In the lab, FeO(OH) (Pnma) shows an ordered moment of 4 μB (α (goethite), for Fe) and a saturation magnetisation of 0.0025 T (goethite, weak moment from uncompensated spins at vacancies). Calculations on goethite (FeO(OH)) with r2SCAN+U yield a largest local moment of 3.92 Bohr magnetons, a μ_0M_s of 0.00 T and an energy gain of the FM state over the most stable alternative spin configuration of -160 meV per magnetic atom.
With r2SCAN meta-GGA, we obtain for NaMo6S8 (P-3) (remark: the magnetic order is undecided) a largest local moment of 0.10 Bohr magnetons, a μ_0M_s of 0.04 T, a magnitude of the spin polarisation P at the Fermi energy of 66 % and an energy gain of the FM state over the most stable alternative spin configuration of 3 meV per magnetic atom.
With r2SCAN meta-GGA, we obtain for cubic TiFe3 (Pm-3m, cubic) a largest local moment of 2.49 Bohr magnetons, a μ_0M_s of 1.35 T and a magnitude of the spin polarisation P at the Fermi energy of 93 %.
Calculations on Ce2BeSi3 (P-6m2) with GGA-PBE yield a largest local moment of 0.42 Bohr magnetons, a μ_0M_s of 0.00 T, a magnitude of the spin polarisation P at the Fermi energy of 0.0 % and an energy gain of the FM state over the most stable alternative spin configuration of -1 meV per magnetic atom.
With r2SCAN meta-GGA, we obtain for orthorhombic VAlB4 (Immm, orthorhombic) a largest local moment of 0.86 Bohr magnetons, a μ_0M_s of 0.00 T, a magnitude of the spin polarisation P at the Fermi energy of 0.0 % and an energy gain of the FM state over the most stable alternative spin configuration of -39 meV per magnetic atom.
With r2SCAN+rVV10, we obtain for orthorhombic Sr2NbO4 (Pbam, orthorhombic) (remark: the magnetic order is undecided) a largest local moment of 0.43 Bohr magnetons, a μ_0M_s of 0.11 T and an energy gain of the FM state over the most stable alternative spin configuration of 0.0 meV per magnetic atom.
With r2SCAN meta-GGA, we obtain for Sc2TcAg2 (P4/mmm) (remark: the magnetic order is undecided) a largest local moment of 0.63 Bohr magnetons, a μ_0M_s of 0.00 T, a magnitude of the spin polarisation P at the Fermi energy of 0.0 % and an energy gain of the FM state over the most stable alternative spin configuration of -1 meV per magnetic atom.
With r2SCAN meta-GGA, we obtain for hexagonal Ti2Ni3Si (P63/mmc, hexagonal) a largest local moment of 0.57 Bohr magnetons, a μ_0M_s of 0.26 T and a magnitude of the spin polarisation P at the Fermi energy of 42 %.
Calculations on hexagonal ordered MnSb0.5As0.5 (P-6m2, hexagonal) with r2SCAN meta-GGA yield a largest local moment of 3.84 Bohr magnetons, a μ_0M_s of 1.11 T, a magnitude of the spin polarisation P at the Fermi energy of 5 % and an energy gain of the FM state over the most stable alternative spin configuration of 66 meV per magnetic atom.
With HSE06 hybrid DFT, we obtain for tetragonal NaMn2AuP2 (I4mm, tetragonal) a largest local moment of 4.10 Bohr magnetons and a μ_0M_s of 0.00 T.
With r2SCAN+U, we obtain for orthorhombic Li3CrF6 (remark: the magnetic order is undecided) a largest local moment of 2.40 Bohr magnetons, a μ_0M_s of 0.00 T and an energy gain of the FM state over the most stable alternative spin configuration of 0.0 meV per magnetic atom.
With r2SCAN+rVV10, we obtain for hexagonal UIr3B2 (P6/mmm, hexagonal) (remark: the magnetic order is undecided) a largest local moment of 2.08 Bohr magnetons, a μ_0M_s of 0.30 T, a magnitude of the spin polarisation P at the Fermi energy of 46 % and an energy gain of the FM state over the most stable alternative spin configuration of 1 meV per magnetic atom.
Calculations on rhombohedral Ca5MgSe (R3m, rhombohedral) with r2SCAN meta-GGA yield a largest local moment of 0.08 Bohr magnetons, a μ_0M_s of 0.02 T, a magnitude of the spin polarisation P at the Fermi energy of 15 % and an energy gain of the FM state over the most stable alternative spin configuration of 22 meV per magnetic atom.
In experiments on NiTiO3 (ilmenite, R-3), the ordered moment is 2.25 μB (for Ni). In experiments on NiTiO3 (R-3), the saturation moment per atom is 0.446 μB (in a saturating field, 1.5 K, pulsed-field magnetisation). With r2SCAN+U, we obtain for NiTiO3 (R3c) a largest local moment of 1.67 Bohr magnetons, a μ_0M_s of 0.00 T and an energy gain of the FM state over the most stable alternative spin configuration of -7 meV per magnetic atom.
Calculations on half-Heusler TiRuSb with r2SCAN meta-GGA yield a largest local moment of 0.54 Bohr magnetons, a μ_0M_s of 0.17 T, a magnitude of the spin polarisation P at the Fermi energy of 47 % and an energy gain of the FM state over the most stable alternative spin configuration of 16 meV per magnetic atom.
Calculations on trigonal Y2Pa2CH3 (P3m1, trigonal) with r2SCAN meta-GGA yield a largest local moment of 0.22 Bohr magnetons, a μ_0M_s of 0.07 T, a magnitude of the spin polarisation P at the Fermi energy of 6 % and an energy gain of the FM state over the most stable alternative spin configuration of 6.4 meV per magnetic atom.